RuAl2 [I4/mmm], at 10 GPa by TPSS → cell volume per atom 13.1 Å³ per atom
Na2TaNbO6 [R-3] by GGA-PBEsol (remark: doubtful) → m<sub>e</sub>* 0.46 m_0
tetragonal ZrRuPdSi<sub>2</sub> [I-4m2, no. 119] by GGA-PBE → cell volume per atom 15.7 Å³ per atom
Cs2Ni2Cl3I3 [Cm], +1% uniaxial strain along [001] by HSE06 hybrid DFT → calculated VBM–CBM gap 2.83 eV
tetragonal BST 50/50 (BaSrTi<sub>2</sub>O<sub>6</sub>) [P4/mmm, no. 123] by vdW-DF-cx → m<sub>e</sub>* 0.56 m_0
orthorhombic magnesium silicon nitride [Pna2<sub>1</sub>, no. 33] by GGA-PBEsol → lattice constant a 5.276 Å, cell length b 6.472 Å, c lattice constant 4.994 Å, ρ 3.132 g/cm³, average nearest-neighbor distance ⟨d<sub>NN</sub>⟩ 1.827 Å, distance from silicon to the closest atom in its first coordination shell 1.737 Å [experiment: a = 5.282, b = 6.459, c = 4.986 Å (293 K, powder XRD, on the paper's own axes), density = 3.12 g/cm³ (X-ray density, X-ray powder diffraction)]
zircon-type yttrium orthoarsenate [I4<sub>1</sub>/amd, no. 141], ε = +1.6% along [100], all other strain components zero by GGA-PBE → strain energy 1.880 meV per atom, uniaxial stress (tension positive) 3.067 GPa
rock-salt cadmium(II) oxide by DFT-LDA → D(E) averaged from about 0.2 eV below to about 0.2 eV above E<sub>F</sub> 0.048 states/eV per atom
orthorhombic Ge<sub>3</sub>Si<sub>7</sub> [Imm2, no. 44], at 2 GPa by GGA-PBEsol → cell volume per atom 20.3 Å³ per atom
rhombohedral Sn<sub>2</sub>Sb<sub>2</sub>Te<sub>5</sub> [R3m, no. 160], under biaxial strain of +2% in the (0001) plane by DFT-LDA → calculated VBM–CBM gap 0.00 eV
tetragonal InGaN<sub>2</sub> [P-4m2, no. 115], under uniaxial strain of +3% in the [001] direction by GFN1-xTB (tight binding) → wavenumber of the lowest-lying optical phonon at the Brillouin zone centre (negative if imaginary) 103.7 cm⁻¹
orthorhombic EuBiO<sub>2</sub>Cl [Cmcm, no. 63] by PBE+U → cell volume per atom 20.7 Å³ per atom
trigonal CsW<sub>3</sub>Cl<sub>9</sub> [P-3, no. 147], under biaxial strain of -1.6% in the (0001) plane by r2SCAN meta-GGA → cell volume per atom 27.0 Å³ per atom
SnCSi6 [R3m] by GGA-PBE (remark: without LO-TO splitting) → highest phonon wavenumber at q = 0 (without LO–TO splitting) 544 cm⁻¹
trigonal LiAu<sub>2</sub> [P-3m1, no. 164], under biaxial strain of +1.2% in the (0001) plane by GGA-PBEsol → strain along the (0001) plane normal -0.672 %
hexagonal Ca<sub>2</sub>AsH [P-6m2, no. 187], at 6 GPa by GGA-PBEsol → m<sub>h</sub>* (harmonic average over directions) 0.997 m_0
hexagonal SrScCu<sub>10</sub> [P6/mmm, no. 191] by GGA-PBE → ρ 6.992 g/cm³, average nearest-neighbor distance ⟨d<sub>NN</sub>⟩ 2.568 Å, lattice constant a 5.074 Å, c lattice constant 8.182 Å, mean distance between the scandium site and the 18 closest atoms 3.132 Å
rhombohedral GaInO<sub>3</sub> [R3m, no. 160] by HSE06@PBE → calculated minimum vertical band gap 2.142 eV [experiment: GaInO3 (β-Ga2O3 type, C2/m): band gap = 3.3 eV (approximate)]
In2GaAlP4 [Cm], on the lattice of In2GaAlAs4 by r²SCAN+D3(BJ) → m<sub>e</sub>* 0.09 m_0
rhombohedral Ge<sub>3</sub>Si [R3m, no. 160], under biaxial strain of -1% in the (10-10) plane by GGA-PBE → strain energy 2.200 meV per atom, average in-plane stress (tensile positive) -1.562 GPa
trigonal WMoSe<sub>2</sub>Te<sub>2</sub> [P3m1, no. 156] by rev-vdW-DF2 → formation energy -0.35 eV atom⁻¹
orthorhombic CdZnSeS [Pmm2, no. 25], under biaxial strain of -2% in the (001) plane by GGA-PBE → wavenumber of the lowest-lying optical phonon at the Brillouin zone centre (negative if imaginary) 58.88 cm⁻¹
AgCu2Al3O6 [C2/m], -1% biaxial strain in the (001) plane by GGA-PBEsol → lattice constant a 14.08 Å, cell length b 2.833 Å, c lattice constant 6.731 Å, ρ 5.608 g/cm³, average nearest-neighbor distance ⟨d<sub>NN</sub>⟩ 1.886 Å, distance from aluminum to the closest atom in its first coordination shell 1.867 Å
AuCu3-type YSn3 [Pm-3m], -2.4% uniaxial strain along [111] by GGA-PBEsol → lattice constant a 4.633 Å, ρ 7.434 g/cm³, average nearest-neighbor distance ⟨d<sub>NN</sub>⟩ 3.241 Å, distance from yttrium to the closest atom in its first coordination shell 3.241 Å, maximum first-shell bond length around yttrium 3.311 Å, average transverse strain 0.799 % [experiment: unstrained YSn3 (Pm-3m): a = 4.667 Å (experimental value quoted from Kawashima et al.)]